anti-bixbyite trimagnesium dinitride by r²SCAN => ε_elec from r2SCAN 4.87
Ti3Pd [#223], (211) face by r²SCAN (remark: on (211), next to Ti) => H2S dissociated-state energy with the fragments next to each other (r2SCAN meta-GGA) -3.74 eV
1T-titanium(IV) telluride [#164] by r2SCAN+D4 => B0 28 GPa; vs measured: bulk modulus = 28.6 GPa (1T, CdI2-type trigonal, powder, high-pressure synchrotron XRD)
CuAu-ordered In0.5Al0.5As [#115], Cd incorporated on the Al sublattice by r2SCAN+rVV10, against HSE06's band edges => acceptor charge transition level referenced to the VBM 0.07 eV, distance of the deepest charge transition level from the closer band edge 0.07 eV
β-CoGa by r²SCAN => volume per atom 12 Å3/atom; vs measured: volume = 11.92 Å³/atom (diffraction)
BT4 (BaTi4O9) [#59] by r2SCAN, of the electrons alone, at long wavelengths => index of refraction (n) 2.282, birefringence 0.069; vs measured: refractive index = 2.38 (orthorhombic, at 589 nm, least principal value)
Ca3Ga2O6 [#139] by PBEsol => volume per atom 12 Å3/atom
AlSiSe3 [#162] by r2SCAN+rVV10 => volumetric mass density 4.25 g/cm³, E_hull (compound itself excluded from the hull) 1 meV/atom, E_coh per atom 4.06 eV atom⁻¹
(As3S4)(AsF6) [#57] by r2SCAN+rVV10 => formation energy per atom -1.3 eV atom⁻¹
Ba3Sc2O6 [#139] by HSE06 => magnetic moment per atom 0.0 μ_B/atom
HfZr2N4 [#62] by r²SCAN => volumetric mass density 8.43 g/cm³, E_hull (compound itself excluded from the hull) 78 meV/atom, E_coh per atom 7.03 eV atom⁻¹
Cu27Se20 [#81] by r2SCAN+rVV10 => shear elastic modulus 19 GPa, Young's modulus of elasticity 54 GPa
BaMg12Cd3Te16 [#217], (110) face by r²SCAN => surface formation energy 0.3 J/m^2
RuGa15Bi8P8 [#1] by r2SCANh => formation energy per atom -0.2 eV atom⁻¹
Bi2SbTe2 [C2/m] by r2SCAN+D4 => shear elastic modulus 15 GPa, Young's modulus of elasticity 38 GPa
tetradymite (Bi2Te2S) by HSE06 => calculated smallest direct gap 0.84 eV; vs measured: band gap = 0.22 eV (polycrystal, from the Seebeck coefficient against temperature)